DFT results

Au2CdSiS3Te in Cm; r2SCAN+SOC; ΔE$_f$ -0.3 eV atom⁻¹
L12 Ni$_3$Cr, under uniaxial strain of -1% in the [001] direction; DFT (PBEsol); cell volume per atom 11 Å^3/atom
tetragonal Fe$_3$MoSi$_2$ in P4/mmm, under uniaxial strain of +1.6% in the [001] direction; MS-B86bl; cell volume per atom 11 Å^3/atom
tetragonal InSbSe$_2$ in P4/mmm; DFT (PBEsol); lowest optical phonon frequency at Γ (imaginary shown as negative) 50.48 1/cm
φ-In$_2$Ag in I4/mcm, -3% biaxial (001) strain at constant perpendicular cell length; DFT (PBEsol); mean density of states in a window of roughly ±0.2 eV centred on E$_F$ 0.359 states/eV per atom; direction-averaged in-plane stress σ$_{ip}$ (positive for tension) -5.737 GPa
CdGa2S3Se in P1; r2SCAN+rVV10; ΔE$_f$ -0.9 eV atom⁻¹
Ba2AlO3Br in P4/nmm; MACE-MPA-0+D3(BJ) (machine-learned potential); Voigt–Reuss–Hill shear modulus 31.29 GPa; Young's modulus E in the Hill approximation 77.19 GPa; elastic stiffness constant C$_{11}$ 107.9 GPa; elastic stiffness constant C$_{12}$ 68.84 GPa; elastic stiffness constant C$_{13}$ 28.47 GPa; elastic stiffness constant C$_{33}$ 42.59 GPa
orthorhombic ordered Si$_{0.25}$Ge$_{0.75}$SSe in Imm2; r2SCAN+D3(BJ); highest Γ-point phonon frequency of the simulation cell 536.9 1/cm; mixing enthalpy with respect to Cmmm SiSSe and Cmmm GeSSe 1.638 meV atom⁻¹
trigonal Ce$_2$N$_2$Te in P$\bar{3}$m1; r2SCAN meta-GGA; calculated minimum vertical band gap 0.542 eV
solid hydrogen peroxide (HO), P = 4 GPa; r2SCAN+D3(BJ); calculated energy gap 5.5 eV
4H-SnS2 in P63mc, +2.25% shear strain between [1-100] and [0001]; HSE06+D3(BJ); calculated energy gap 2.2 eV; vs experiment: unstrained SnS2 (4-layer polytype, P63mc): band gap 2.22 eV (optical absorption)
monoclinic ScCuO$_2$ in C2/m; r2SCAN meta-GGA; K$_0$ 149 GPa